Calculated properties

vdW-DF-C09 run on Co4NiCu5 in P3m1 finished: net moment = 0.67 μB per atom
SevenNet-l3i5 (machine-learned potential) run on PdCuAsO in P4/nmm, (001) biaxial strain, ε = -0.75% finished: energy relative to the unstrained cell = 1.202 meV/atom, mean in-plane stress, positive in tension = -1.517 GPa
vdW-DF-C09 run on V4CoNi3Si4 in Pmm2 (remark: doubtful: it includes the strain energy of another functional's geometry) finished: energy of formation = -0.23 eV per atom
DFT (PBEsol) run on B4P3As in R3m finished: bulk modulus = 162 GPa
RS-DDH run on Pb2CdBr6 in P-31m finished: calculated smallest direct gap = 4.139 eV
DFT-LDA run on BeCd3Te4 in I-42m, [100], [001] shear strain component = +3.38% finished: calculated band gap = 0.92 eV
r2SCAN meta-GGA run on ZrSnSi2O8 in I-4, +3% biaxial strain in the (001) plane finished: volume = 10.1 Å³ per atom
HSE06+D3 run on C2HCl5 in Pnma, at 1.5 GPa finished: calculated smallest direct gap = 6.215 eV
DFT (PBEsol) run on Ga2Sb2NP3 in P3m1 finished: volume = 21.5 Å³ per atom
HSE06 hybrid DFT run on Sc5PdSn4 in P4/mmm finished: calculated band gap = 0.00 eV
SCAN+rVV10 run on SiN2 in Pa-3, (001) biaxial strain, ε = -2.4% finished: calculated band gap = 5.94 eV
HSE06 hybrid DFT run on Fr3HBr2 in P-3m1, keeping the Fr3HCl2 lattice finished: bulk modulus = 14 GPa
HSE06 hybrid DFT run on rorisite (CaFCl) in P4/nmm, (001) biaxial strain, ε = -2.4% finished: volume = 17.7 Å³ per atom [expt.: unstrained CaFCl (P4/nmm): volume 17.23 Å³/atom (diffraction)]
DFT-LDA run on Ba2Ca2PBiS in I4mm (remark: doubtful: it includes the strain energy of another functional's geometry) finished: energy of formation = -1.32 eV per atom
DFT (PBEsol) run on HfO2 (hafnium oxide), nanosheet (remark: doubtful) finished: calculated smallest direct gap = 5.205 eV
r2SCAN meta-GGA run on YFeIn5 in P4/mmm (remark: not the ground state) finished: reflectance at 589 nm = 60.32 %, refractive index at 589 nm = 3.472, extinction coefficient at 589 nm = 3.873, refractive index at 193 nm = 0.728, extinction coefficient at 193 nm = 2.216
DFT (PBEsol) run on Co3PdNi4 in C2/m, (100) biaxial strain, ε = -2% finished: net moment = 0.99 μB per atom
r2SCAN meta-GGA run on TiMnIrRu in P4_2/mmc finished: density of states within about 0.4 eV of the Fermi level = 0.487 states/eV per atom, spin polarisation near the Fermi level = 71.86 %, largest spin moment on one atom = 3.744 μB, energy relative to the F-43m order = -21.13 meV/atom
DFT-LDA run on Ca2Co3Ag in R-3m finished: density of states within about 0.2 eV of the Fermi level = 0.831 states/eV per atom, spin polarisation near the Fermi level = -38.98 %, largest spin moment on one atom = 1.206 μB, magnetocrystalline anisotropy (positive for an easy axis) = 0.024 meV/atom, magnetocrystalline anisotropy per volume (positive for an easy axis) = 0.251 MJ/m³, orbital moment of the most magnetic element = 0.079 μB
DFT (PBEsol) run on Sr4CaZn in P4/mmm finished: bulk modulus = 16 GPa
PET-MAD-S 1.6 (machine-learned potential) run on NaCdF3 in R3c, on the lattice of NaHgF3 finished: elastic constant C44 = 25.04 GPa, Poisson's ratio (Hill average) = 0.300, longitudinal speed of sound in a polycrystal = 4.138 km/s, transverse speed of sound in a polycrystal = 2.212 km/s, elastic Debye temperature = 300.8 K
DFT-LDA run on Sr2AuPd3Ga4 in P-4m2 finished: density of states within about 0.2 eV of the Fermi level = 0.537 states/eV per atom
rVV10 run on C6H10O6 in C2, at 2 GPa finished: volume = 8.0 Å³ per atom [expt.: C6H10O6 (C2) at ambient pressure: volume 9.23 Å³/atom (296 K, diffraction)]
r2SCAN meta-GGA run on MnGa4 in Im-3m, (110) biaxial strain, ε = +1% (remark: not the ground state) finished: net moment = 0.17 μB per atom
r2SCAN meta-GGA run on ordered Sc0.6In0.4N in Immm, (100) biaxial strain, ε = +3% finished: calculated band gap = 1.18 eV
r2SCAN meta-GGA run on TaMoIr2Co4 in Amm2 finished: longitudinal speed of sound in a polycrystal = 5.559 km/s, transverse speed of sound in a polycrystal = 3.108 km/s, elastic Debye temperature = 439.8 K
MACE-MPA-0 (machine-learned potential) run on D03 trimanganese silicide, (001) biaxial strain, ε = +1% finished: volume = 11.0 Å³ per atom [expt.: unstrained Mn3Si (Fm-3m): volume 11.71 Å³/atom (diffraction)]
PET-OMat-S (machine-learned potential) run on NaLaTl2I6 in R3 finished: shear modulus (Hill average) = 4.05 GPa, Young's modulus (Hill average) = 10.86 GPa, elastic constant C11 = 17.54 GPa, elastic constant C12 = 9.89 GPa, elastic constant C13 = 8.65 GPa, elastic constant C33 = 13.40 GPa
TPSS run on Sr2Au6Pb in Fm-3m finished: density of states within about 0.2 eV of the Fermi level = 0.318 states/eV per atom
PET-OMat-S (machine-learned potential) run on hexagonal Laves phase Mn2Co3Ge in P63/mmc finished: energy of formation = -0.06 eV per atom
rMGGAC run on Ag3TlZrS4 in P-43m, (001) biaxial strain, ε = +1% finished: mean electron mass = 0.70 electron masses
PET-OMAD-S (machine-learned potential) run on TiRh2Al5 in Cm finished: energy of formation = -0.53 eV per atom